{"compound": "GaZn₂AuBa", "space_group": "I4mm", "method": "BLYP", "remark": "doubtful: it includes the strain energy of another functional's geometry", "E_f [eV/atom]": -0.47}
{"compound": "K2TeS2", "space_group": "Cmc21", "method": "PET-OMat-S (machine-learned potential)", "G_Hill [GPa]": 5.77, "VRH Young's modulus [GPa]": 15.41, "ν (Hill average)": 0.334, "longitudinal sound velocity vl (polycrystalline) [km s⁻¹]": 2.814, "polycrystalline shear wave velocity [km s⁻¹]": 1.404, "elastic-constant Debye temperature TD [K]": 149.9}
{"compound": "ScRh3C", "space_group": "Pm-3m", "method": "GAM", "E_f [eV/atom]": -0.34}
{"compound": "Hg₄Cd₂Se₃S₃", "space_group": "P1", "method": "TM", "E_f [eV/atom]": -0.26}
{"compound": "SnRbKCl₆", "space_group": "P3m1", "method": "DFT-HSE06", "E_f [eV/atom]": -1.56}
{"compound": "inverse perovskite InLa₃O", "system": "+1.5% uniaxial strain parallel to [110]", "expt.": "unstrained InLa3O (perovskite, Pm-3m): band gap = 0 eV (a metal, no gap)", "method": "DFT-r2SCAN", "theoretical Eg [eV]": 0.00}
{"compound": "SnAlNaTeSe₃", "space_group": "P1", "method": "PET-OMat-S (machine-learned potential)", "polycrystalline shear wave velocity [km s⁻¹]": 1.465, "elastic-constant Debye temperature TD [K]": 151.8}
{"compound": "In₂Zn₂MgO₆", "space_group": "R3m", "method": "DFT-PBEsol", "remark": "doubtful", "relative permittivity εr (electronic contribution, averaged over directions)": 4.967, "isotropically averaged refractive index n(λ → ∞)": 2.229}
{"compound": "CuAgB2S4", "space_group": "I-4", "method": "DSH", "theoretical Eg [eV]": 3.26}
{"compound": "W₂TaB₆", "space_group": "R3̄m", "method": "mBEEF", "V/N [Å3/atom]": 8.8}
{"compound": "ordered InAl₀.₅Ga₀.₅BN₃", "space_group": "P1", "system": "3 GPa", "method": "DFT-PBEsol", "remark": "without LO-TO splitting", "maximum zone-center phonon frequency (no LO-TO splitting) [cm⁻¹]": 1289}
{"compound": "PdPtTa₂", "space_group": "Cmmm", "system": "biaxial ε∥ = +1.5%, (001) plane", "method": "DFT-PBEsol", "density of states N(E) averaged over approximately EF ± 0.2 eV [states/eV per atom]": 0.631, "average electron speed at the Fermi level [10⁵ m/s]": 5.474, "average in-plane normal stress (+ tensile, − compressive) [GPa]": 7.475}
{"compound": "mercury difluoride", "space_group": "Pnma", "system": "+1% uniaxial strain parallel to [100]", "method": "DFT-HSE06", "theoretical minimum direct band gap [eV]": 2.719, "ΔE vs. the undeformed cell [meV per atom]": 0.364, "σ (uniaxial, tension positive) [GPa]": 0.830}
{"compound": "Rh2Ru", "space_group": "Immm", "method": "r2SCAN+rVV10", "remark": "doubtful: it includes the strain energy of another functional's geometry", "E_f [eV/atom]": 0.01}
{"compound": "In₃B₂As₅", "space_group": "I4̄m2", "method": "DFT-r2SCAN", "V/N [Å3/atom]": 21.9}
{"compound": "Mn2CoSn3", "space_group": "Cmmm", "method": "HSEsol", "density of states N(E) averaged over approximately EF ± 0.2 eV [states/eV per atom]": 0.342, "spin polarization near the Fermi level [%]": -9.37, "largest local spin magnetic moment μ_spin [Bohr magnetons]": 3.997}
{"compound": "strontium titanium trioxide", "space_group": "R3̄c", "expt.": "SrTiO3 (cubic perovskite, Pm-3m): smallest direct gap = 3.75 eV", "method": "WC", "theoretical minimum direct band gap [eV]": 1.922}
{"compound": "NiCo₃Mn₄", "space_group": "P4/mmm", "method": "DFT-r2SCAN", "lowest q = 0 optical phonon frequency ν_opt (minus sign if imaginary) [cm⁻¹]": 114.4}
{"compound": "GaSnCsF₆", "space_group": "P1", "method": "DFT-HSE06", "remark": "doubtful: this method may have relaxed the cell to another structure than the given one; without LO-TO splitting", "maximum zone-center phonon frequency (no LO-TO splitting) [cm⁻¹]": 567}
{"compound": "rutile plumbic oxide", "system": "-1.5% uniaxial strain parallel to [100]", "expt.": "unstrained PbO2 (P42/mnm): highest zone-centre phonon = 653 cm⁻¹ (Raman)", "method": "DFT-PBEsol", "remark": "without LO-TO splitting", "maximum zone-center phonon frequency (no LO-TO splitting) [cm⁻¹]": 618}
{"compound": "In₅N₂PAs₂", "space_group": "Cm", "method": "DFT-HSE06", "E_f [eV/atom]": -0.03}
{"compound": "Ba₂Sb₂O₇", "space_group": "Imma", "method": "DFT-PBEsol", "E_f [eV/atom]": -2.11}
{"compound": "Ba3Lu4O9", "space_group": "R32", "system": "+2% biaxial strain in the (0001) plane", "method": "DFT-PBEsol", "remark": "doubtful: two programs disagree under PBEsol", "ΔE vs. the undeformed cell [meV per atom]": 10.15}
{"compound": "Ti₃WTa₂", "space_group": "Amm2", "method": "DFT-r2SCAN", "electron-phonon coupling parameter": 0.992, "electronic mean free path ℓ at 300 K [nm]": 1.830}